formula  symmetry  system  method  remark  result  measured
chalcopyrite BeSiAs2  -  -  MACE-MPA-0 (machine-learned potential)  -  formation energy from the elements -0.22 eV/atom  -
Ta2NbGe4Si2  C222  (001) surface, 20.0 Å film  DFT-PBE  -  surface formation energy 1.74 J/m2  -
Sc6Al3InN10  Amm2  -  DFT-r2SCAN  -  formation energy from the elements -1.63 eV/atom  -
Hg3Zn2Se2Te3  R3m  (11-20) face, 4.5 Å film  DFT-PBE  -  surface formation energy 0.08 J/m2  -
Hf8C5  R-3m  -  DFT-r2SCAN  doubtful: the average over energy may be far from the value at the Fermi level itself, and can even change the other way  density of states within about 0.4 eV of the Fermi energy 0.363 states/eV per atom  -
SrMgO2  Pnma  (001) surface, 17.1 Å film  DFT-r2SCAN  doubtful: it includes the strain energy of another functional's geometry  surface formation energy 1.12 J/m2  -
Ga4ScAl3O12  P1  -  r2SCAN+rVV10  -  volume 10.3 Å³ per atom  -
InGaSe2  -  Pb substituting for In in a sheet, 1 in 9  DFT-HSE06  doubtful  E_vac − E_VBM 4.89 eV  -
hexagonal lithium antimonide  -  (0001) face, 12.5 Å film  DFT-PBE  -  E_vac − E_VBM 3.11 eV  Li3Sb (α, Na3As type, P63/mmc): ionisation energy = 3.9 eV (photoemissive threshold)
TiAl (titanium aluminide)  P4/nmm  (100) face, 8.4 Å film  r2SCAN+rVV10  -  computed energy band gap 0.00 eV  bulk TiAl (P4/mmm): band gap = 0 eV (metallic, no gap)
Nb2CuAl  Pmmm  under -0.5% of biaxial strain in the (001) plane ({100} on the underlying tetragonal axes)  DFT-r2SCAN  -  density of states within about 0.4 eV of the Fermi energy 0.587 states/eV per atom  -
Hg5Se2Te3  Imm2  (100) face, 6.9 Å film  revPBE+D3  -  computed Eg (direct) 1.144 eV  -